Computed values

Formula; Space group; Case; Method; Mean atomic volume [Å³ per atom]; measured
ruthenium oxide; C2/m, monoclinic; -0.5% biaxial strain in the (001) plane; GFN1-xTB (tight binding); 11.1; unstrained RuO2 (P42/mnm): volume = 10.46 Å³/atom (diffraction)
CdFe3N4; Pc, monoclinic; -; r2SCAN; 10.6; -